## NaTi2O3 [P-3m1], -3.6% uniaxial strain along [11-20]
PBE results
lattice constant a: 3.063 Å
lattice constant c: 7.863 Å
density: 4.450 g/cm³
mean distance to the nearest neighbour: 2.129 Å
shortest distance from Ti to its first shell of neighbours: 2.077 Å
longest distance from Ti to its first shell of neighbours: 2.117 Å

## MoSeTe, sheet, -1.2% uniaxial strain in its plane, at right angles to a shortest lattice vector
PBE results
lattice constant a: 3.447 Å
lattice constant b: 5.867 Å
mean distance to the nearest neighbour: 2.601 Å
height between the outermost atoms: 3.682 Å
shortest distance from Mo to its first shell of neighbours: 2.534 Å
longest distance from Mo to its first shell of neighbours: 2.725 Å

## V$_{4}$Mn$_{2}$Ni$_{3}$O$_{18}$ [No. 2]
PBE+U results
lattice constant a: 4.877 Å
lattice constant b: 7.147 Å
lattice constant c: 9.025 Å

## 4H-SiC [P63mc], at 9 GPa
PBEsol results
lattice constant a: 3.040 Å
lattice constant c: 9.949 Å
density: 3.345 g/cm³
mean distance to the nearest neighbour: 1.861 Å
shortest distance from C to its first shell of neighbours: 1.860 Å
longest distance from C to its first shell of neighbours: 1.870 Å
measured: SiC (4H, P63mc) at ambient pressure: a = 3.081, c = 10.085 Å, density 3.2 g/cm³

## NiFe [No. 99]
PBE results
lattice constant a: 2.505 Å
lattice constant c: 14.42 Å
density: 8.411 g/cm³
mean distance to the nearest neighbour: 2.505 Å
shortest distance from Ni to another atom: 2.505 Å
measured: NiFe (tetrataenite, P4/mmm): density 8.275 g/cm³ (calculated from cell)

## SrZrCo$_{4}$Ge$_{4}$ [No. 12]
PBEsol results
lattice constant a: 10.81 Å
lattice constant b: 3.901 Å
lattice constant c: 7.790 Å
density: 7.623 g/cm³
mean distance to the nearest neighbour: 2.425 Å
β of the conventional cell: 110.8 °

## In$_{5}$Al$_{3}$N$_{8}$ [No. 156]
PBE results
lattice constant a: 3.395 Å
lattice constant c: 22.30 Å
density: 5.720 g/cm³
mean distance to the nearest neighbour: 2.016 Å
shortest distance from N to its first shell of neighbours: 1.879 Å
longest distance from N to its first shell of neighbours: 2.205 Å

## Mn6Ga2CN [P4/mmm]
PBE results
lattice constant a: 3.791 Å
lattice constant c: 7.581 Å
density: 7.546 g/cm³
mean distance to the nearest neighbour: 2.045 Å
shortest distance from Mn to its first shell of neighbours: 1.879 Å
longest distance from Mn to its first shell of neighbours: 1.911 Å

## Ca$_{2}$AgSn [No. 38], -0.8% [001] uniaxial strain
PBEsol results
lattice constant a: 4.844 Å
lattice constant b: 3.777 Å
lattice constant c: 11.69 Å
density: 4.761 g/cm³
mean distance to the nearest neighbour: 3.077 Å
shortest distance from Sn to its first shell of neighbours: 2.953 Å

## Mn23B3C3 [R3m]
PBE results
lattice constant a: 7.379 Å
lattice constant c: 18.07 Å

## Ag2PdO2 [Immm], +1.2% biaxial strain in the (001) plane
PBE results
lattice constant a: 3.081 Å
lattice constant b: 4.620 Å
lattice constant c: 10.07 Å
density: 8.202 g/cm³
mean distance to the nearest neighbour: 2.163 Å
shortest distance from Pd to its first shell of neighbours: 2.065 Å
measured: Ag2PdO2 (Immm): a = 3.008, b = 4.555, c = 9.898 Å (diffraction, on the paper's own axes)

## HfNbSn$_{2}$S$_{8}$ [No. 8], (100)-plane biaxial strain: +0.5%
PBE+D3(BJ) results
lattice constant a: 23.54 Å
lattice constant b: 3.590 Å
lattice constant c: 6.442 Å
density: 4.845 g/cm³
mean distance to the nearest neighbour: 2.512 Å
shortest distance from Hf to its first shell of neighbours: 2.531 Å

## WNi [No. 123]
r2SCAN results
lattice constant a: 2.654 Å
lattice constant c: 3.729 Å
density: 15.34 g/cm³
mean distance to the nearest neighbour: 2.645 Å
shortest distance from Ni to its first shell of neighbours: 2.645 Å
longest distance from Ni to its first shell of neighbours: 2.654 Å

## InGaN$_{2}$ [No. 156], -1% [11-20] uniaxial strain
PBEsol results
lattice constant a: 3.355 Å
lattice constant c: 5.511 Å
density: 6.617 g/cm³
mean distance to the nearest neighbour: 1.990 Å
shortest distance from In to its first shell of neighbours: 2.100 Å
longest distance from In to its first shell of neighbours: 2.169 Å

## Fe$_{2}$HfSi$_{2}$ [No. 57], (100)-plane biaxial strain: -1.5%
PBE results
lattice constant a: 7.499 Å
lattice constant b: 6.926 Å
lattice constant c: 4.941 Å
density: 8.964 g/cm³
mean distance to the nearest neighbour: 2.381 Å
shortest distance from Hf to its first shell of neighbours: 2.703 Å
measured: Fe2HfSi2 (orthorhombic Fe2HfSi2 type, Pbcm): a = 7.445, b = 7.054, c = 5.057 Å (powder X-ray diffraction, on the paper's own axes)

## LiAg$_{2}$ [No. 189], -1.2% [1-100] uniaxial strain
PBE results
lattice constant a: 7.705 Å
lattice constant c: 2.881 Å
density: 7.427 g/cm³
mean distance to the nearest neighbour: 2.705 Å
shortest distance from Ag to its first shell of neighbours: 2.669 Å
longest distance from Ag to its first shell of neighbours: 2.981 Å

## Pb$_{2}$HfSnO$_{6}$ [No. 99], (001)-plane biaxial strain: +1%
PBEsol results
lattice constant a: 4.146 Å
lattice constant c: 8.178 Å
density: 9.540 g/cm³
mean distance to the nearest neighbour: 2.145 Å
shortest distance from Sn to its first shell of neighbours: 1.992 Å
longest distance from Sn to its first shell of neighbours: 2.085 Å

## In$_{2}$GaAlP$_{4}$ [No. 1], ordered Cm structure with 46% unlike-atom pairs
PBEsol results
lattice constant a: 3.993 Å
lattice constant b: 6.915 Å
lattice constant c: 7.704 Å
density: 4.109 g/cm³
mean distance to the nearest neighbour: 2.408 Å

## Eu$_{2}$IrZn$_{2}$Al$_{9}$ [No. 63]
PBE+U results
lattice constant a: 14.21 Å
lattice constant b: 7.639 Å
lattice constant c: 9.568 Å

## TaNbN$_{2}$ [No. 59]
r2SCAN results
lattice constant a: 3.081 Å
lattice constant b: 4.343 Å
lattice constant c: 6.409 Å
density: 11.69 g/cm³
mean distance to the nearest neighbour: 2.189 Å

## Zr$_{2}$CSi [No. 59]
r2SCAN results
lattice constant a: 3.328 Å
lattice constant b: 5.168 Å
lattice constant c: 7.571 Å
density: 5.675 g/cm³
mean distance to the nearest neighbour: 2.383 Å

## WMoO$_{6}$ [No. 11]
PBE results
lattice constant a: 6.707 Å
lattice constant b: 5.329 Å
lattice constant c: 6.707 Å
density: 5.394 g/cm³
mean distance to the nearest neighbour: 1.822 Å
β of the conventional cell: 105.2 °

## ScGaAl$_{2}$O$_{6}$ [No. 146]
r2SCAN results
lattice constant a: 4.975 Å
lattice constant c: 13.24 Å
density: 4.643 g/cm³
mean distance to the nearest neighbour: 1.896 Å

## Mg3ZnO4 [R-3m]
PBEsol results
lattice constant a: 2.992 Å
lattice constant c: 29.22 Å
density: 4.449 g/cm³
mean distance to the nearest neighbour: 2.106 Å
shortest distance from Zn to another atom: 2.137 Å